1. Ti2Co3Ag (space group R-3m): EAM (force field) (remark: without LO-TO splitting) highest zone-center phonon 374 cm-1
2. orthorhombic FeZnSn8 (space group #21): PET-OMat-S (machine-learned potential) (remark: without LO-TO splitting) highest zone-center phonon 203 cm-1
3. Ge2WO5 (space group C2/m): PET-MAD-S 1.6 (machine-learned potential) (remark: without LO-TO splitting) highest zone-center phonon 957 cm-1
4. tetragonal SrCd2Ag (space group #123): PBEsol (remark: without LO-TO splitting) highest zone-center phonon 118 cm-1
5. tetragonal FeSe: LDA (remark: not the ground state; doubtful; without LO-TO splitting) highest zone-center phonon 358 cm-1
6. Ag5PdSn2 (space group Pmm2): PET-OMAD-S (machine-learned potential) (remark: without LO-TO splitting) highest zone-center phonon 173 cm-1
7. TaVS5 (space group I4mm): SevenNet-l3i5 (machine-learned potential) (remark: without LO-TO splitting) highest zone-center phonon 486 cm-1
8. BiRuO3 (space group R3c): PBE (remark: without LO-TO splitting) highest zone-center phonon 522 cm-1
9. monoclinic Ga3Al3N5As (space group #8): PET-OMAD-S (machine-learned potential) (remark: without LO-TO splitting) highest zone-center phonon 753 cm-1
10. hexagonal TiPBr (space group #187), +1.5% (0001) biaxial strain: vdW-DF2 (remark: without LO-TO splitting) highest zone-center phonon 401 cm-1
11. hexagonal Al2InGaS6 (space group #187): MACE-MPA-0 (machine-learned potential) (remark: without LO-TO splitting) highest zone-center phonon 459 cm-1
12. trigonal AuCuSn2 (space group #164): MACE-MPA-0 (machine-learned potential) (remark: without LO-TO splitting) highest zone-center phonon 205 cm-1
13. orthorhombic InAlPSb (space group #25), uniaxial strain ∥ [001]: -1.2%: PBEsol+D3(BJ) (remark: without LO-TO splitting) highest zone-center phonon 396 cm-1
14. KAlHf2O6 (space group P4/mmm): SevenNet-0 (machine-learned potential) (remark: without LO-TO splitting) highest zone-center phonon 803 cm-1
15. WS2, isolated sheet, ε_biax = +1.6% in plane: WC (remark: without LO-TO splitting) highest zone-center phonon 427 cm-1
16. rhombohedral TiCu (space group #166): EAM (force field) (remark: doubtful: it relaxed to a cell whose proportions differ from the given one's by over 8%; without LO-TO splitting) highest zone-center phonon 284 cm-1
17. trigonal W2S3Se (space group #164): PBE+D3(BJ) (remark: without LO-TO splitting) highest zone-center phonon 433 cm-1
18. hexagonal AlBNP (space group #187): PBE+D3 (remark: without LO-TO splitting) highest zone-center phonon 1025 cm-1
19. Ti2AlSn (space group P63/mmc): PET-OMat-S (machine-learned potential) (remark: without LO-TO splitting) highest zone-center phonon 323 cm-1
20. tetragonal VO2 (space group #136), using the SnO2 cell parameters: PBE (remark: without LO-TO splitting) highest zone-center phonon 426 cm-1 [lab value: unstrained VO2 (low-temperature phase, P21/c): highest zone-centre phonon = 710 cm⁻¹ (infrared-active, E perpendicular to a_m, infrared spectroscopy)]
21. orthorhombic SnSe (space group #62), -0.8% (100) biaxial strain: rev-vdW-DF2 (remark: without LO-TO splitting) highest zone-center phonon 177 cm-1
22. tetragonal ZrO2, uniaxial strain ∥ [001]: -3%: PET-OMat-S (machine-learned potential) (remark: without LO-TO splitting) highest zone-center phonon 649 cm-1 [lab value: unstrained ZrO2 (tetragonal, P42/nmc): highest zone-centre phonon = 648 cm⁻¹ (powder, Raman spectroscopy)]
23. NiPd (space group P-6m2): MACE-MPA-0 (machine-learned potential) (remark: without LO-TO splitting) highest zone-center phonon 248 cm-1
24. cubic Ca3NBi (space group #221), using the Sr3NBi cell parameters: PET-OMAD-S (machine-learned potential) (remark: without LO-TO splitting) highest zone-center phonon 257 cm-1